DFT results

formula, symmetry, method, spin moment of vanadium [μ_B], measured
VMoO5, P4/n, PBEsol, 0.43, "ordered moment = 0.41 μB (for V, 2 K, neutron powder diffraction)"